At the PBEsol level, ferroelectric lithium tantalate ((11-20)-plane biaxial strain: -1.2%) shows a volume of 10 Å³/atom. When unstrained LiTaO3 (R3c) is measured, the volume is 10.56 Å³/atom (diffraction).
At the PET-MAD-S 1.6+D3(BJ) (machine-learned potential) level, Ba3CaH8 (space group Pm-3m) shows a volume of 18 Å³/atom.
According to SevenNet-0 (machine-learned potential), parascandolaite (potassium magnesium trifluoride) has a volume of 13 Å³/atom. In the lab, it shows a volume of 12.70 Å³/atom (diffraction).
According to r²SCAN, tetragonal RbZn4As3 (space group P4/mmm, No. 123) ((001)-plane biaxial strain: +0.75%) has a volume of 23 Å³/atom. When unstrained RbZn4As3 (P4/mmm) is measured, the volume is 22.52 Å³/atom (200 K, diffraction).
At the PBE level, TiWNi2Si4 (space group P2/m) (at 4 GPa) shows a volume of 13 Å³/atom.
According to PBEsol, FeNiB (space group Ima2) (-2.4% uniaxial strain along [010]) has a volume of 9 Å³/atom.
According to r²SCAN+rVV10, trigonal CaAlSiH (space group P3m1, No. 156) has a volume of 17 Å³/atom.
According to PBE, Cd3Zn2O5 (space group R-3m) has a volume of 12 Å³/atom.
At the PBEsol level, orthorhombic Ga4NP2As (space group Amm2, No. 38) (pressure: 8 GPa) shows a volume of 17 Å³/atom.
According to PET-OMat-S (machine-learned potential), orthorhombic Al7PAs6 (space group Imm2, No. 44) has a volume of 23 Å³/atom.
According to MACE-MPA-0 (machine-learned potential), rhombohedral NiTi (space group R-3m, No. 166) has a volume of 14 Å³/atom. When NiTi (P21/m) is measured, the volume is 13.64 Å³/atom (diffraction).
At the PBE level, rhombohedral ScAgO2 (space group R3m, No. 160) shows a volume of 14 Å³/atom.
At the r²SCAN level, InGa2AlSb4 (space group R3m) (+3% uniaxial strain along [0001]) shows a volume of 31 Å³/atom.
At the PBE level, LaTiY2O6 (space group P3m1) shows a volume of 13 Å³/atom.
According to PBE+D3(BJ), rocksalt cadmium telluride (space group Fm-3m, No. 225) ((001)-plane biaxial strain: -3%) has a volume of 26 Å³/atom. In experiments on unstrained CdTe (F-43m), the volume is 34.01 Å³/atom (diffraction).
At the PBE+D3(BJ) level, hexagonal WPI (space group P-6m2, No. 187) shows a volume of 20 Å³/atom.
According to LDA, Na2TaNbO6 (space group R3) (+2% biaxial strain in the (0001) plane) has a volume of 13 Å³/atom.
According to PBE, tetragonal TbMn9Si4 (space group I4/mcm, No. 140) has a volume of 13 Å³/atom.
According to MACE-MPA-0 (machine-learned potential), orthorhombic Ca2ScNbO6 (space group Pmm2, No. 25) has a volume of 14 Å³/atom.
According to PET-OMAD-S (machine-learned potential), Pd2GeSi (space group P21) (-0.8% biaxial strain in the (001) plane) (remark: doubtful: it relaxed to a cell whose proportions differ from the given one's by over 8%) has a volume of 15 Å³/atom.
According to SevenNet-l3i5 (machine-learned potential), hexagonal MnS (manganese monosulfide) (space group P63/mmc, No. 194) has a volume of 17 Å³/atom. Experimentally, MnS (F-43m) has a volume of 21.95 Å³/atom (diffraction).
At the PBE+U level, monoclinic MnCo2Cr2O8 (space group C2/m, No. 12) shows a volume of 11 Å³/atom.
At the LDA level, AuMn2CoO4 (space group Pmmm) shows a volume of 10 Å³/atom.
According to EAM (force field), tetragonal Fe6Co6PtNi (space group P4mm, No. 99) ((100)-plane biaxial strain: +1%) has a volume of 12 Å³/atom.
At the LDA level, tetragonal Sn2AlTaO6 (space group P4/mmm, No. 123) shows a volume of 12 Å³/atom.
At the LDA level, trigonal Ge2Ga2Te5 (space group P-3m1, No. 164) shows a volume of 26 Å³/atom.
At the revPBE level, orthorhombic TiNb3O8 (space group Immm, No. 71) (pressure: 16 GPa) shows a volume of 11 Å³/atom.
At the vdW-DF-C09 level, monoclinic ScTaO4 (scandium tantalate) (space group Pc, No. 7) (pressure: 6 GPa) shows a volume of 10 Å³/atom.
At the PBEsol level, D022 TaAl3 (space group I4/mmm) shows a volume of 16 Å³/atom. Experimentally, it has a volume of 15.75 Å³/atom (293 K, diffraction).
According to PET-OMAD-S (machine-learned potential), rhombohedral RbBe2BO3F2 (space group R32, No. 155) (-1% [0001] uniaxial strain) has a volume of 13 Å³/atom. Measurements on unstrained RbBe2BO3F2 (R32) find a volume of 12.53 Å³/atom (293 K, diffraction).
At the PET-MAD-S 1.6 (machine-learned potential) level, tetragonal Mg5Cd3S8 (space group P-4, No. 81) shows a volume of 24 Å³/atom.
According to r²SCAN, fcc metallic lead has a volume of 31 Å³/atom. Experiment gives it a volume of 30.32 Å³/atom (diffraction).